[HSE06] LaYO3 [R32], Sr substituting for Y, 1 in 6: calculated maximum gap around the Fermi energy = 5.206 eV, calculated ε(lowest unoccupied) − ε(highest occupied) = 0.000 eV, total magnetization of the cell = 1 μ_B, maximum local spin moment = 0.177 μ_B
[TPSS] zinc blende germanium carbide (remark: doubtful: it includes the strain energy of another functional's geometry): mixing energy relative to C and Ge in the Fd-3m structure = 351.5 meV/atom
[PBE] ZrNiSi2 [#31]: D(E) averaged from about 0.2 eV below to about 0.2 eV above E_F = 0.282 states/eV per atom
[LDA] GeSi3O8 [P-4], As substituting for O (next to 2 Si), 1 in 16: total magnetization of the cell = 1 μ_B, maximum local spin moment = 0.323 μ_B
[PBEsol] Cd2PI(11-20) [#156], 4.3 Å film: ionization energy = 5.7 eV
[PBEsol] NaTaN2(11-20) [#166], 7.8 Å film: specific surface energy = 1.9 J/m^2
[PET-OMAD-S (machine-learned potential)] ScTaPb3Ge [#5]: average volume per atom = 22 Å³/atom
[revPBE] MgSc2Ga2(100) [#127], 14.5 Å film: D(E) averaged from about 0.2 eV below to about 0.2 eV above E_F = 0.789 states/eV per atom
[SevenNet-l3i5 (machine-learned potential)] ordered Zr0.5Ti0.5N [#10], B-for-N substitution (B_N) (next to 2 Ti and 4 Zr), 1 in 16: substitution energy E_sub = 1.9 eV
[LDA (VWN)] hcp iron(0001), 3.8 Å film (remark: doubtful: it includes the strain energy of another functional's geometry): specific surface energy = 3.4 J/m^2 [experiment: Fe (Im-3m): mean surface energy 1.95 J/m² (in ultra high vacuum or helium)]
[PW91] ZrN (zirconium mononitride) [#194], (10-10)-oriented surface, 10.9 Å film: calculated energy gap = 0.0 eV [experiment: bulk ZrN (Fm-3m): band gap 0 eV (a metal, no gap)]
[PBE] PtZnSn2 [P-3m1]: D(E) averaged from about 0.4 eV below to about 0.4 eV above E_F = 0.430 states/eV per atom